First-principles data

## tetragonal CdCu₂GeSe₄
GW (G0W0 from r2SCAN) results
calculated electronic band gap: 0.3 eV
observed: band gap 1.29 eV (300 K)

## ScAsS₃Se (space group P1, No. 1)
DFT-LDA results
calculated electronic band gap: 0.8 eV

## SrLi₂I₄ (space group C2/m, No. 12), on the lattice of Li2CaI4
GW (G0W0 from r2SCAN) results
calculated electronic band gap: 6.3 eV

## Ag2HgGeSe2Te2 (space group Fmm2)
HSE06 hybrid DFT results
calculated electronic band gap: 0.3 eV

## MnRhPtAl (space group F-43m), on the lattice of MnCoPtAl
HSE06 hybrid DFT results
calculated electronic band gap: 0.0 eV

## SnMgO₃ (space group P2₁/m, No. 11)
BEEF-vdW results
calculated electronic band gap: 2.3 eV
observed: SnMgO3 (phase not stated): optical gap 3.38 eV (film, direct allowed, spray-deposited from 1:1 Mg:Sn solution, annealed at 500 C, Tauc plot)

## ZrCu₂Cl₆ (space group R3̄, No. 148)
revPBE0 results
calculated electronic band gap: 3.8 eV

## CsNaLiAs (space group R3m)
B3PW91 results
calculated electronic band gap: 1.0 eV

## CuRu₂NbMo₂ (space group P4mm, No. 99)
WC results
calculated electronic band gap: 0.0 eV

## InNb₅ (space group P4/mmm, No. 123)
optB88-vdW results
calculated electronic band gap: 0.0 eV

## Ba₂SiSe₄ (space group P2₁/m, No. 11)
HSE06 hybrid DFT results
calculated electronic band gap: 3.3 eV

## MgRbAsBr₃Cl₃ (space group P1, No. 1)
GW (G0W0 from r2SCAN) results
calculated electronic band gap: 5.2 eV

## β-cristobalite-type GeO₂ (space group I4̄2d, No. 122)
GW (G0W0 from r2SCAN) results
calculated electronic band gap: 6.9 eV
observed: GeO2 (rutile, P42/mnm): band gap 4.68 eV

## rhombohedral TiBaO₃ (space group R3m, No. 160), +3% biaxial strain in the (10-10) plane
RS-DDH results
calculated electronic band gap: 4.2 eV
observed: unstrained TiBaO3 (tetragonal, P4mm): band gap 3.3 eV

## PbSn₅As₆ (space group Cm, No. 8)
optB86b-vdW results
calculated electronic band gap: 0.0 eV

## InTlNa₂Cl₄ (space group P2/m, No. 10), on the lattice of Na2TlInBr4
r2SCAN meta-GGA results
calculated electronic band gap: 3.2 eV